HSE06 predicts that a (001)-oriented surface of cobalt metagermanate (C2/c) (slab thickness = 4.9 Å) has a surface energy per unit area of 0.88 J m⁻². r2SCAN gives a (110)-oriented surface of MgScZr2 (P4mm) (slab thickness = 8.9 Å) a WF of 3.56 eV. HISS gives the (101) surface of Y2Ti2O5S2 (I4/mmm) (11.1 Å film) a calculated minimum vertical band gap of 2.606 eV. Experimentally, bulk Y2Ti2O5S2 (Ruddlesden-Popper type layered perovskite, tetragonal, I4/mmm) has a band gap of 1.9 eV (powder, UV-vis diffuse reflectance spectroscopy). r2SCAN predicts that a (010)-oriented surface of Pb3S2Se (C2/c) (slab thickness = 12.7 Å) has a surface energy per unit area of 0.31 J m⁻². optB88-vdW predicts that a neutral vanadium vacancy (next to 6 S) in S5Se3V2W2 (P3m1) (cell size N_atoms = 36) (remark: doubtful) has a spin polarisation in the vicinity of the Fermi level of -13.86 % and a net spin magnetisation per cell of 2.545 μ_B. LDA gives HgMgSe4Zn2 (I-4) a me* of 0.07 m₀. LDA predicts that P substituting for Se in MnHgC4N4Se4 (P1) (1 in 8) has a maximum spin magnetic moment on a single atom of 4.596 μ_B. PBEsol gives BaHNSr (Cm) a directional harmonic mean hole mass ⟨1/mh*⟩⁻¹ of 1.455 m₀, a GH of 23.12 GPa, an E_Hill of 57.67 GPa, a Γ-point frequency of the computational cell's topmost phonon branch of 751.9 cm^-1, an E_mix (ref. Ba2NH and Sr2NH, both P-3m1) of 3.194 meV atom⁻¹ and a Poisson's ratio (Voigt–Reuss–Hill average) of 0.247. r2SCAN+rVV10 predicts that the (001) surface of Fe2Pt2Ni5 (C2/m) (12.5 Å film) has a density of states N(E) averaged over approximately EF ± 0.2 eV of 0.853 states/eV per atom, a spin polarisation in the vicinity of the Fermi level of -65.83 % and a maximum spin magnetic moment on a single atom of 3.291 μ_B. LDA predicts that a neutral Ca vacancy in Ca2MgGa3Al4 (P-4m2) (30-atom cell) has a density of states N(E) averaged over approximately EF ± 0.4 eV of 0.286 states/eV per atom. HSE12 gives La2Y3 (R-3m) a calculated energy gap of 0.00 eV. r2SCAN predicts that C2Ge3Si4Sn (Cm) has a density of states N(E) averaged over approximately EF ± 0.4 eV of 0.135 states/eV per atom. PET-OMat-S (machine-learned potential) predicts that neutral Se on the Sb site in a sheet of Bi4Sb2SeTe8 (30-atom cell, μi = μi(pure element)) has a defect formation enthalpy ΔHf of 1.18 eV. r2SCAN gives a substitutional Si impurity at the P site in NiAs-type aluminum monophosphide (dopant: Si, 4.17%) a density of states N(E) averaged over approximately EF ± 0.4 eV of 0.180 states/eV per atom. PBEsol gives N2Sc2Zr (R-3m) a lowest q = 0 optical phonon frequency ν_opt (minus sign if imaginary) of 157.9 cm^-1. r2SCAN predicts that Ba2RaAl3Si3H3 (R3) has a threshold energy for strong absorption (10 per micrometer) of 1.533 eV, a reflectivity at 589 nm of 43.41 %, a refractive index at a wavelength of 589 nm of 4.523, an optical constant k at λ = 589 nm of 1.212, a refractive index at a wavelength of 193 nm of 0.900 and an optical constant k at λ = 193 nm of 1.724. BEEF-vdW gives a substitutional Cr impurity at the Ni site (site 1 of 2) in GeNi3S4 (I-42m) (1 out of 12) (remark: doubtful) a net spin magnetisation per cell of 1.773 μ_B. PET-MAD-S 1.6 (machine-learned potential) gives CN3Nb3Ti (R3m) an elastic stiffness coefficient c44 of 160.4 GPa, a Poisson's ratio (Voigt–Reuss–Hill average) of 0.297, a longitudinal acoustic velocity (polycrystalline average) of 7.443 km s⁻¹, an aggregate shear-wave velocity VS of 3.996 km s⁻¹ and a θD from the mean sound velocity of 603.2 K. SG4 gives a substitutional Sr impurity at the K site in HfK2O6Ta (Fm-3m) (1 out of 8) a substitution energy E_sub of -4.56 eV. HSE06 gives a substitutional Mo impurity at the Os site in B3Os2 (P6_3/mmc) (1 out of 16) (remark: doubtful) a substitution energy E_sub of -0.72 eV. r2SCAN gives Ga substituting for Sn (site 1 of 2) in Ca2Sn3O8 (C2/m) (1 in 6) a net spin magnetisation per cell of 1 μ_B and a maximum spin magnetic moment on a single atom of 0.182 μ_B. r2SCAN+SOC predicts that a neutral S vacancy (site 6 of 7) in MgS7TeZn7 (P1) (cell size N_atoms = 32) has a calculated largest energy gap near the Fermi level of 1.704 eV and a calculated energy gap between occupied and unoccupied states of 1.704 eV. r2SCAN+D3(BJ)-ATM predicts that a substitutional Ti impurity at the vanadium site (site 4 of 4) in Ba8O22V7 (R-3m) (1 out of 7) has a spin polarisation in the vicinity of the Fermi level of 96.83 %, a net spin magnetisation per cell of 6 μ_B and a maximum spin magnetic moment on a single atom of 1.781 μ_B. PBEsol gives a substitutional As impurity at the Sn site in Cu4SbSn (F-43m) (1 out of 4) a substitution energy E_sub of 0.37 eV.